Task: estimate the HSE06 result for AlB$_{3}$N$_{4}$ (space group P$\bar{4}$m2) (uniaxial strain ε = +1.5% along [110]).
Answer: calculated bandgap 4.69 eV

Task: estimate the CAM-B3LYP result for AgGaSSe (space group I2$_{1}$2$_{1}$2$_{1}$) (cell parameters taken from AgInSSe).
Answer: calculated bandgap 3.92 eV
As measured, AgGaSSe (alloy, I-42d) has a band gap of 2.33 eV (nanostructure, UV-vis absorption edge extrapolation).

Task: estimate the revM06 result for NbRhGe (space group F$\bar{4}$3m).
Answer: calculated bandgap 2.91 eV

Task: estimate the rev-vdW-DF2 result for CaIn$_{2}$PbBr$_{6}$ (space group R3) (uniaxial strain ε = -1.5% along [0001]).
Answer: calculated bandgap 2.93 eV

Q: What does DD-RSH-CAM give for scheelite zirconium orthogermanate (+1.6% equibiaxial strain in (100), other strain components zero)?
A: The calculated bandgap is 7.01 eV.

Task: estimate the r2SCAN result for Cu$_{2}$Al (space group Fm$\bar{3}$m).
Answer: calculated bandgap 0.00 eV

Q: What does PBEsol+D3(BJ) give for NaAgTe (space group Cmme) (remark: doubtful: it relaxed to a cell whose proportions differ from the given one's by over 8%)?
A: The calculated bandgap is 1.15 eV.

Task: estimate the HSE06+D3(BJ) result for SrMnAs (space group P4/nmm) (remark: not the ground state; doubtful: it relaxed to a cell whose proportions differ from the given one's by over 8%).
Answer: calculated bandgap 0.00 eV

Q: What does sX-LDA give for Si$_{2}$CSn (space group Fmm2)?
A: The calculated bandgap is 0.00 eV.

Task: estimate the DD-RSH-CAM result for CaAg2GeS4 (space group I222).
Answer: calculated bandgap 1.79 eV

Q: What does HSE06 give for dimolybdenum nitride (space group R$\bar{3}$m) (pressurized to 4 GPa)?
A: The calculated bandgap is 0.00 eV.
In experiments on Mo2N (phase not stated) at ambient pressure, the band gap is 0 eV (a metal, no gap).

Q: What does LDA give for In$_{4}$NP$_{2}$As (space group R3m)?
A: The calculated bandgap is 0.00 eV.

Task: estimate the LDA result for MgBeGe$_{2}$P$_{4}$ (space group I$\bar{4}$).
Answer: calculated bandgap 1.01 eV

Q: What does TM give for SrRuP (space group P4/nmm) (-1.6% biaxial strain in the (001) plane)?
A: The calculated bandgap is 0.00 eV.

Q: What does HSEsol give for cubic ruthenium ditelluride (pressurized to 2 GPa)?
A: The calculated bandgap is 0.66 eV.
In the lab, RuTe2 (Pa-3) at ambient pressure shows a band gap of 0.39 eV (single crystal, optical absorption).

Q: What does HSE06 give for BeZnS$_{2}$ (space group I$\bar{4}$2d)?
A: The calculated bandgap is 4.17 eV.

Q: What does r2SCAN0 give for Mg$_{2}$Cd$_{3}$SSe$_{4}$ (space group R3m) (+1.5% isotropic strain within the (0001) plane)?
A: The calculated bandgap is 2.98 eV.

Task: estimate the HSEsol result for CuAgGe$_{4}$P$_{6}$ (space group Cm) (remark: doubtful).
Answer: calculated bandgap 0.29 eV

Task: estimate the HSE06 result for Sn$_{2}$GeSTe$_{2}$ (space group P3m1).
Answer: calculated bandgap 0.54 eV

Task: estimate the TASK result for ordered BeBr$_{1.5}$I$_{0.5}$ (space group Cm).
Answer: calculated bandgap 7.05 eV

Q: What does PBEsol give for silicon(IV) oxide (space group Pnma)?
A: The calculated bandgap is 5.88 eV.
Experiment gives SiO2 (amorphous, fused silica) a band gap of 9.0 eV (298 K).

Q: What does HSE06 give for Mn2CoGa (space group F-43m) (+3.6% biaxial strain in the (001) plane)?
A: The calculated bandgap is 0.00 eV.
Experiment gives unstrained Mn2CoGa (F-43m) a band gap of 0 eV (metallic, no gap).

Task: estimate the PBEsol result for ZrTaC (space group R3m) (cell parameters taken from TiTaC).
Answer: calculated bandgap 0.00 eV

Task: estimate the TPSSh result for MgZnO2 (space group I41/amd) (at 7.5 GPa).
Answer: calculated bandgap 3.15 eV
Experiment gives MgZnO2 (alloy, P63mc) a band gap of 4.5 eV (film).

Q: What does WC give for W$_{2}$Ti$_{2}$Si$_{3}$Ge (space group Pm)?
A: The calculated bandgap is 0.00 eV.

Q: What does HSE06 give for cubic IrNaRbCsCl6 (space group F-43m)?
A: The calculated bandgap is 3.12 eV.

Task: estimate the HISS result for Ni3IrCo4 (space group C222) (remark: doubtful: the cell isn't fully relaxed).
Answer: calculated bandgap 0.00 eV

Q: What does HISS give for InAl$_{5}$As$_{3}$Bi$_{3}$ (space group P3m1)?
A: The calculated bandgap is 0.59 eV.

Q: What does PBEsol give for YPd$_{2}$Si$_{2}$ (space group I4/mmm) (cell parameters taken from ZrPd$_{2}$Si$_{2}$)?
A: The calculated bandgap is 0.00 eV.
Experimentally, unstrained YPd2Si2 (I4/mmm) has a band gap of 0 eV (a metal, no gap).

Task: estimate the HISS result for L12 NbRh$_{3}$ (-3% isotropic strain within the (111) plane).
Answer: calculated bandgap 0.00 eV

Task: estimate the LDA result for BaPb2V6O18 (space group C2).
Answer: calculated bandgap 2.66 eV

Q: What does HSE06 give for Rb$_{2}$NiBr$_{5}$ (space group I4mm)?
A: The calculated bandgap is 1.05 eV.